Calculated properties

According to PBEsol, a slab cut parallel to the (001) plane of TiSi2 (about 7 Å thick) has an electronic DOS in a window of about ±0.2 eV centered on the Fermi energy of 0.453 states/eV per atom.
At the PBE level, the MoFe2B4 (001) surface (Immm) (6.3 Å film) shows a WF of 4.5 eV.
According to PBEsol, Al substituting for C in C (Ia-3) (1 in 32) has a substitution energy E_sub of 5.2 eV.
According to r2SCANh, a 2D form of ZrSSe (Cm) (2 layers) has a calculated band gap of 1.5 eV. As measured, bulk ZrSSe (alloy, P-3m1) has a band gap of 1.32 eV (optical absorption).
According to r²SCAN, Cu_i^{0} in MgCdSn2O6 (R3) (40-atom cell) has a calculated largest gap near E_F of 0.875 eV and a calculated energy of the lowest unoccupied state relative to the highest occupied state of 0.000 eV.
At the LDA level, a sheet of rhombohedral Bi2Se3 (R-3m) (1 layer) shows an ionization energy of 6.0 eV.
According to r²SCAN, the TeO2 (001) surface (P4_32_12) (9.3 Å film) (remark: doubtful: it includes the strain energy of another functional's geometry) has a specific surface energy of 0.5 J/m^2.
According to PBE, a 2D form of Mo3WS4Se4 (remark: doubtful) has a CBM depth below vacuum of 4.3 eV.
At the PBEsol level, SnHfSiO6 (P2) shows a m_e* of 0.82 mₑ.
At the PBEsol level, the (110) surface of NbN (I41md) (4.1 Å film) shows a specific surface energy of 3.0 J/m^2.
At the PBEsol level, Xe_i^{0} in ordered NaBr0.75Cl0.25 (P4/mmm) (under +1% of biaxial strain in the (001) plane, 32-atom cell, from the pure elements) shows a formation enthalpy of 2.5 eV.
According to LDA+SOC, a sheet of Ga2SeS (P63mc) (1 layer) has a calculated smallest direct gap of 2.151 eV.
According to MACE-MPA-0 (machine-learned potential), Vac_O^{0} (next to 3 Mg and 3 Zn) in ordered Mg0.5Zn0.5O (C2/m) (32-atom cell, from the pure elements) has a formation enthalpy of 5.5 eV.
At the PBE level, the (100) surface of HfTiN (Pmn21) (6.3 Å film) shows an average nearest-neighbor distance of 2.040 angstrom, a film thickness measured between the outermost atomic centers of 4.619 angstrom and a closest atom–atom distance of 1.911 angstrom.
At the WC level, a neutral Se vacancy (site 2 of 3) in Al2Se3 (Cc) (30-atom cell, Al-rich) (remark: doubtful: it includes the strain energy of another functional's geometry) shows a formation enthalpy of 1.9 eV.
At the PBEsol level, Ga_Mn in rutile-type MnF2 (1 in 8) shows a calculated largest gap near E_F of 0.888 eV and a calculated energy of the lowest unoccupied state relative to the highest occupied state of 0.000 eV. When undoped MnF2 (rutile, P42/mnm) is measured, the band gap is 9.0 eV.
According to PBE+D3, the (010) facet of demicheleite-(I) (BiSI) (8.3 Å film) has a calculated smallest direct gap of 2.085 eV. Experiment gives bulk BiSI (Pnma) a smallest direct gap of 1.63 eV (room-temperature photoluminescence peak).
According to HSE06, the LiGaO2 (001) surface (I4_1/amd) (10.7 Å film) has an ionization energy of 6.8 eV.
According to HSE06@PBE, ordered Sr0.5Ca0.5Br2 (R-3m) has a calculated band gap of 5.1 eV.
According to PBE, In_Sn (next to 2 Pb and 2 Sn) in Sn2PbSi (Pmm2) (25% In) has a cell length a of 4.258 angstrom, a unit-cell parameter b of 4.623 angstrom, a unit-cell parameter c of 6.840 angstrom, a ⟨d⟩ from the doped site to its 4 NNs of 2.907 angstrom and a change in average atomic volume of -0.448 %.
At the PBE level, the Co3Al8 (100) surface (C2/m) (12.1 Å film) shows an electronic DOS in a window of about ±0.2 eV centered on the Fermi energy of 0.377 states/eV per atom.
At the PBE level, a slab cut parallel to the (001) plane of ScAu2 (about 13 Å thick, with Ag for the outermost Au) shows an average nearest-neighbor distance of 2.893 angstrom, a z_max − z_min of the atomic positions of 11.99 angstrom and a minimum distance d_min from a substitution site to any atom in the rest of the slab of 2.978 angstrom.
According to r²SCAN, the B3As2Sb (11-20) surface (P3m1) (5.2 Å film) has a calculated band gap of 0.0 eV.
At the PBE0@PBE level, a 2D form of SiGeAsP shows a calculated band gap of 2.9 eV.
According to PW91, the In (10-11) surface (R-3m) (14.4 Å film) (remark: doubtful: it includes the strain energy of another functional's geometry) has a specific surface energy of 0.3 J/m^2. Experiment gives In (I4/mmm) a mean surface energy of 0.63 J/m² (generally measured just below the melting point).
At the MACE-MPA-0 (machine-learned potential) level, Ga substituting for Ge in HfGeO4 (Cmmm) (under -0.8% of biaxial strain in the (010) plane (on the ordered crystal's own axes), 1 in 4) shows a substitution energy E_sub of 0.6 eV.
According to PBEsol, Vac_H^{0} (site 1 of 2) in alpha-LiH2N (I-4) (64-atom cell) has a mean outward displacement of first-shell atoms from the defect site of 0.030 angstrom and a greatest distance moved by any host atom of 0.477 angstrom.
According to r²SCAN, Vac_Mo^{0} (site 4 of 4) in ordered MoSe0.25Te1.75 (P3m1) (36-atom cell) (remark: doubtful) has a total magnetization of the cell of 0.396 Bohr magnetons and a max. atomic spin moment m_s of 0.051 Bohr magnetons.
According to r2SCAN+D3(BJ), ordered Bi2Te0.5Se2.5 (R3m) (remark: doubtful: the cell and its end members may not have kept one structure) has an energy relative to the composition-weighted average of Bi2Te3 and Bi2Se3 in their R-3m forms of -1.045 meV atom⁻¹.
According to PBE0@PBE, the phase III KNO3 (11-20) surface (11.0 Å film) has an ionization energy of 8.0 eV.
According to PBE, Vac_Te^{0} (next to 2 Ti and 1 Zr) in a sheet of ZrTiSe2Te2 (36-atom cell) has a z_max − z_min of the atomic positions of 3.464 angstrom, a mean outward displacement of first-shell atoms from the defect site of 0.363 angstrom and a greatest distance moved by any host atom of 0.387 angstrom.
According to PBE, the (0001) surface of corundum V2O3 (R-3c) (9.5 Å film) has a magnetic moment per atom of 0.6 μ_B/atom.